r²SCAN+rVV10 predicts that CsCu₂NbSe₂S₂ (P-4) has a calculated energy gap of 1.91 eV. r²SCAN+rVV10 gives Sb₂₃O₃₀F₃ (Cm) a D_calc of 5.47 g/cc, an energy relative to the most stable decomposition products of 55 meV per atom and an E_coh per atom of 4.11 eV atom⁻¹. r²SCAN+U predicts that Cu(HSO₄)₂ (P2₁/c) (remark: the magnetic order is undecided) has a maximum local magnetic moment of 0.78 μB, a Js of 0.08 T and an energy of the lowest non-ferromagnetic order relative to the ferromagnetic state of 0.0 meV per magnetic atom. r2SCAN meta-GGA predicts that Co₈Ni (I4/mmm) has a D_calc of 9.04 g/cc, an energy relative to the most stable decomposition products of 18 meV per atom, an E_coh per atom of 4.71 eV atom⁻¹ and a total density of states (TDOS) at EF of 0.75 per eV per atom. r2SCAN meta-GGA predicts that the CoCuAl₂(331) surface (Fm-3m) has a surface energy γ of 1.74 J m-2. r2SCAN meta-GGA gives Tl₂MoO₄ (C2) an average volume per atom of 19.5 Å³ per atom. Measurements on Tl2MoO4 (P-3m1) find a volume of 19.68 Å³/atom (350 K, diffraction). r²SCAN+rVV10 gives ZnNiP₂S₆ (P2₁) a modulus of elasticity in shear of 23 GPa and a Young's modulus of 57 GPa. DFT (PBEsol) gives AgNbO3 (R3c) an average volume per atom of 12.0 Å³ per atom. Measurements on AgNbO3 (Pbcm) find a volume of 12.15 Å³/atom (292 K, diffraction). DFT-LDA gives Ti₄Ta₂Sn₃C₄ (P-6m2) a formation energy of -0.77 eV atom⁻¹. HSE06 hybrid DFT gives scheelite-type PbWO₄ (I4₁/a) a calculated lowest direct bandgap of 4.55 eV and a calculated band gap including spin-orbit coupling of 4.17 eV. In experiments on PbWO4 (I41/a), the optical gap is 4.3 eV (exciton peak from polarized reflectivity) and the band gap is 3.9 eV (scheelite). r²SCAN+rVV10 gives CuIn₃₁P₃₁At (R3m) a net magnetic moment μ of 0.00 μB per atom. HSE06 hybrid DFT predicts that Li2Y14IrO14I19 (P-1) has a calculated energy gap of 2.07 eV. r2SCAN meta-GGA gives Bᵢ in Y₈Rh₃Pd₂₁ (P4mm) an interstitial boron binding energy of 2.79 eV, a partial atomic volume of a single added B atom of 6.4 Å3 and a change in total cell magnetisation on addition of one boron atom of 0.00 μB. r2SCAN meta-GGA predicts that Li₃Cd₂SbO₆ (Fddd) has a formation energy of -1.74 eV atom⁻¹. r²SCAN+rVV10 gives Rb₂UO₄ (I4/mmm) a D_calc of 6.02 g/cc and an E_coh per atom of 5.60 eV atom⁻¹. r²SCAN+rVV10 gives Hf3TeSe (I4mm) a formation energy of -0.89 eV atom⁻¹. r²SCAN+rVV10 predicts that La₂SbF₃ (P-3m1) has an average volume per atom of 19.2 Å³ per atom. r²SCANh gives Sr₇ZnSn₈O₂₄ (P4mm) (spin-unpolarized) a D_calc of 6.35 g/cc. r2SCAN meta-GGA gives the LiCa₆LaTi₈O₂₄(011) surface (Pm) a surface energy γ of 1.28 J m-2. r2SCAN meta-GGA gives KCaReO₅ (P4/nmm) a net magnetic moment μ of 0.00 μB per atom. r²SCAN+rVV10 gives Cd₁₆S₁₅ (I-43m) a net magnetic moment μ of 0.00 μB per atom. DFT (PBEsol) predicts that Sc₇In₂N₇ (I4/mmm) has a D_calc of 5.10 g/cc, an energy relative to the most stable decomposition products of 74 meV per atom and a total density of states (TDOS) at EF of 0.12 per eV per atom. HSE06 hybrid DFT predicts that Ba4LaSbSe4 (I4/m) has a calculated lowest direct bandgap of 1.35 eV and a calculated band gap including spin-orbit coupling of 1.22 eV. HSEsol gives Mg6Cd6Sn12P23I (P1) an average volume per atom of 25.1 Å³ per atom. r2SCAN meta-GGA gives CoPt₈ (I4/mmm) a D_calc of 20.00 g/cc, an energy relative to the most stable decomposition products of -7 meV per atom, an E_coh per atom of 5.65 eV atom⁻¹ and a total density of states (TDOS) at EF of 1.05 per eV per atom. r2SCAN meta-GGA predicts that LaNiZn (Pnma) has a net magnetic moment μ of 0.00 μB per atom. r2SCAN meta-GGA predicts that the Cu₅MnSe₄(110) surface (Imma) has a workfunction of 5.19 eV. r2SCAN meta-GGA predicts that GaSi₃C₃N (Amm2) has a net magnetic moment μ of 0.00 μB per atom. r²SCAN, against HSE06's band edges gives Hᵢ in Li₃Bi (Pm-3m) an acceptor ionization energy of 1.13 eV, an ionization energy of the deepest defect level, measured from the nearer band edge of 0.70 eV and a H⁺ interstitial formation energy at the valence band edge of 0.72 eV. r2SCAN meta-GGA predicts that Mg₂Hf₃N₂ (R-3m) has a net magnetic moment μ of 0.00 μB per atom. r2SCAN meta-GGA gives the Ru₂PtGa₄(001) surface (Amm2) a surface energy γ of 1.15 J m-2. r2SCAN meta-GGA predicts that ScHf₂TaC₄ (P4/mmm) has an average volume per atom of 12.1 Å³ per atom.